Computed values

When monoclinic Rb2GdThO3N (Pm) is calculated with r2SCAN+U ΔSCF, scaled to measurement, the estimated energy of the first Ce³⁺ 4f–5d absorption band is 2.14 eV.
When the (201) surface of LaNi2SbP (P4/nmm) (no spin) is calculated with r²SCAN, the work function is 3.42 eV.
We ran HSE06 on neutral v_O in trigonal RbTaTeO6 (P-31c) and found that its net magnetic moment of the vacancy supercell relative to the pristine supercell is 0.00 μB.
When Ta4Mo3S14 (R3) is calculated with r²SCAN, the site magnetic moment (max.) is 0.37 μB, the net magnetization is 0.00 T, the magnitude of the spin polarisation of the Fermi-level density of states is 0.00 % and the min(E_non-FM) − E_FM is -7 meV per magnetic atom.
When H_i in cubic antiperovskite Na3OCl is calculated with the study of a defect in DD-RSH-CAM (in r2SCAN's lattice), the E_C − E_D of interstitial hydrogen (DD-RSH-CAM) is 0.92 eV, the DD-RSH-CAM acceptor transition level of the defect relative to the valence band maximum is 5.06 eV, the DD-RSH-CAM energy separation between the deepest defect level and the nearer of the VBM and CBM is 0.92 eV and the DD-RSH-CAM formation energy of H_i⁺ at the VBM referenced to H2 gas is -3.84 eV.
We ran r²SCAN on monoclinic SnTa2O6 (P21/m) and found that its calculated E_g is 2.87 eV.
We ran r²SCAN on hexagonal VB3 (P63/mmc) and found that its formation energy per atom is -0.54 eV per atom.
When the (114) surface of Mg3B2N4 (C222) is calculated with r²SCAN (remark: may be polar), the surface formation energy is 0.86 J m⁻².
As measured, NbSi2 (P6222) has a work function of 4.18 eV (298 K). We ran r²SCAN on the (11-21) surface of C40 NbSi2 (P6222) and found that its work function is 4.32 eV.
In experiments on Pd2MnSb (Fm-3m), the ordered moment is 4.4 μB (for Mn, magnetic and neutron diffraction study) and the saturation moment per atom is 1.1 μB (L2_1 Heusler). When Heusler Pd2MnSb (Fm-3m) is calculated with r²SCAN, the site magnetic moment (max.) is 4.27 μB, the net magnetization is 0.79 T, the magnitude of the spin polarisation of the Fermi-level density of states is 9 % and the min(E_non-FM) − E_FM is 25 meV per magnetic atom.
When trigonal InSbTe3 (P321) is calculated with r2SCAN+rVV10, the formation energy per atom is -0.24 eV per atom.
When orthorhombic ScCoGe (Pnma) is calculated with r²SCAN, the shear modulus is 77 GPa and the Young's modulus is 190 GPa.